Within PW91, C<sub>2</sub>Ta<sub>2</sub>Ti in R-3m (remark: doubtful: it includes the strain energy of another functional's geometry) is found to have a formation energy per atom of -0.79 eV atom⁻¹. Within HSEsol, a two-dimensional structure of cobalt chloride (CoCl<sub>2</sub>) is found to have an electron affinity (EA) of 4.08 eV. Within DFT-LDA, ordered In<sub>0.5</sub>Ga<sub>0.5</sub>P in P3m1 is found to have a formation energy per atom of -0.28 eV atom⁻¹. Within DFT (PBEsol), AlBN2 in P3m1 (+3% biaxial strain in the (0001) plane) is found to have an ε(0) of 12.1. Within r2SCAN+D3(BJ), gold dioxide (AuO<sub>2</sub>) in Fd-3m (remark: doubtful) is found to have a density of electronic states g(E) within roughly 0.4 eV on either side of the Fermi level of 0.855 states/eV per atom. CdHgSSe in P3m1 was studied in PBE+D3(BJ) (remark: without LO-TO splitting), where its maximum zone-center phonon frequency (no LO-TO splitting) equals 255 cm^-1. Within DFT (PBEsol), ordered AlAs<sub>0.25</sub>P<sub>0.75</sub> in P-43m (under biaxial strain of -0.75% in the (111) plane) (remark: without LO-TO splitting) is found to have a maximum zone-center phonon frequency (no LO-TO splitting) of 431 cm^-1. γ′-Co<sub>3</sub>Nb was studied in DFT (PBEsol), where its density of electronic states g(E) within roughly 0.2 eV on either side of the Fermi level equals 0.998 states/eV per atom, its Fermi-surface average of v<sub>F</sub> equals 2.619 10⁵ m/s, its Hill-averaged shear modulus G<sub>H</sub> equals 146.7 GPa, its aggregate Young's modulus Y (VRH) equals 371.1 GPa, its single-crystal elastic constant C11 equals 405.0 GPa and its single-crystal elastic constant C12 equals 192.0 GPa. silicon disulfide (SiS<sub>2</sub>) in P2<sub>1</sub>/c (under biaxial strain of +0.5% in the (100) plane) was studied in PBE+D3(BJ), where its volume per atom equals 22.6 Å^3/atom. As measured, unstrained SiS2 (I-42d) has a volume of 21.34 Å³/atom (diffraction). Within DFT (PBEsol), TiPtSi4 in Amm2 is found to have a volume per atom of 14.1 Å^3/atom. ordered Mg<sub>0.25</sub>Zn<sub>0.75</sub>O in Cm (under biaxial strain of +1.2% in the (100) plane) was studied in MACE-MPA-0 (machine-learned potential), where its lowest zone-centre optic mode frequency (negative when imaginary) equals 99.99 cm^-1. 2H-tungsten diselenide (-4.5% strain along [0001], no Poisson relaxation) was studied in GFN1-xTB (tight binding), where its strain energy equals 12.54 meV atom⁻¹ and its axial stress under uniaxial loading (tensile positive) equals -5.572 GPa. HfO<sub>8</sub>SiZr<sub>2</sub> in I-4m2 was studied in MACE-MPA-0 (machine-learned potential) (remark: without LO-TO splitting), where its maximum zone-center phonon frequency (no LO-TO splitting) equals 905 cm^-1. Within SevenNet-0 (machine-learned potential), potassium chromite (KCrO<sub>2</sub>) in C2/m is found to have a volume per atom of 12.7 Å^3/atom. In experiments on KCrO2 (R-3m), the volume is 11.97 Å³/atom (diffraction). GeMoSi<sub>3</sub>Ti<sub>3</sub> in Pmm2 was studied in DFT-LDA, where its density of electronic states g(E) within roughly 0.2 eV on either side of the Fermi level equals 0.631 states/eV per atom. Within rev-vdW-DF2, ordered TiGe<sub>0.25</sub>Si<sub>1.75</sub> in C2 (+3% strain along [001], no Poisson relaxation) is found to have a density of electronic states g(E) within roughly 0.4 eV on either side of the Fermi level of 0.381 states/eV per atom. β-silicon carbide was studied in DFT (PBE), where its ΔE (vs. P63mc phase) equals 0.52 meV atom⁻¹. Within PET-OMAD-S (machine-learned potential), N<sub>8</sub>Sn<sub>3</sub>Zr<sub>3</sub> in R3 is found to have a lowest zone-centre optic mode frequency (negative when imaginary) of 62.92 cm^-1. zinc-blende Si<sub>0.5</sub>Ge<sub>0.5</sub> in F-43m was studied in rev-vdW-DF2, where its conduction-band effective mass equals 0.27 m₀. Fe<sub>2</sub>Ni<sub>3</sub> in R-3m was studied in MACE-MPA-0 (machine-learned potential), where its Hill-averaged shear modulus G<sub>H</sub> equals 71.59 GPa, its aggregate Young's modulus Y (VRH) equals 189.7 GPa, its isotropic Poisson ratio (VRH) equals 0.325, its longitudinal sound velocity v<sub>l</sub> (polycrystalline) equals 5.748 km s⁻¹, its isotropic aggregate V<sub>S</sub> equals 2.930 km s⁻¹ and its elastic Debye temperature θ<sub>D</sub> equals 433.5 K. Within DFT (PBE), AuO<sub>2</sub>Sb in R-3m (at p = 10 GPa) (remark: doubtful) is found to have a density of electronic states g(E) within roughly 0.2 eV on either side of the Fermi level of 0.071 states/eV per atom. CdZn3O4 in R3m was studied in r2SCAN meta-GGA, where its m<sub>h</sub>* (harmonic average over directions) equals 0.415 m₀. lithium gallate (LiGaO<sub>2</sub>) in P4/mmm was studied in DFT-LDA, where its formation energy per atom equals -2.12 eV atom⁻¹. Fe<sub>2</sub>H<sub>2</sub>HfTi in Amm2 (under biaxial strain of +1.6% in the (001) plane) was studied in DFT (PBEsol), where its density of electronic states g(E) within roughly 0.2 eV on either side of the Fermi level equals 0.804 states/eV per atom and its spin polarisation near the Fermi level equals -8.83 %. AgTi<sub>2</sub> in I4/mmm was studied in SevenNet-0 (machine-learned potential), where its formation energy per atom equals -0.13 eV atom⁻¹. Experimentally, it has a formation enthalpy of -6.901 kJ/mol (powder, direct synthesis calorimetry). RuIr in P-6m2 was studied in DFT (PBE), where its formation energy per atom equals -0.02 eV atom⁻¹. Within DFT (PBE), AuMn<sub>2</sub>Zn in P4/mmm (remark: not the ground state) is found to have a net magnetization of 1.89 μB per atom. Ge<sub>3</sub>Mo<sub>2</sub>Nb<sub>2</sub>Si<sub>5</sub> in Amm2 was studied in MACE-MPA-0 (machine-learned potential) (remark: without LO-TO splitting), where its maximum zone-center phonon frequency (no LO-TO splitting) equals 354 cm^-1. Within DFT (PBE), ordered RbBr<sub>0.5</sub>I<sub>0.5</sub> in P4/mmm (at the lattice parameters of Cs<sub>2</sub>BrI) (remark: without LO-TO splitting) is found to have a maximum zone-center phonon frequency (no LO-TO splitting) of 76 cm^-1. Within HSE06 hybrid DFT, MgNiO<sub>6</sub>Ti<sub>2</sub> in R3 (under biaxial strain of +2% in the (0001) plane) is found to have a computed energy band gap of 4.44 eV. AgAu in R-3m was studied in DFT (PBE), where its density of electronic states g(E) within roughly 0.4 eV on either side of the Fermi level equals 0.314 states/eV per atom. Pb5SSe2Te2 in R3m (-1.2% biaxial strain in the (0001) plane) was studied in DFT (PBEsol), where its strain energy equals 1.964 meV atom⁻¹ and its avg. in-plane stress (+ = tension) equals -0.871 GPa.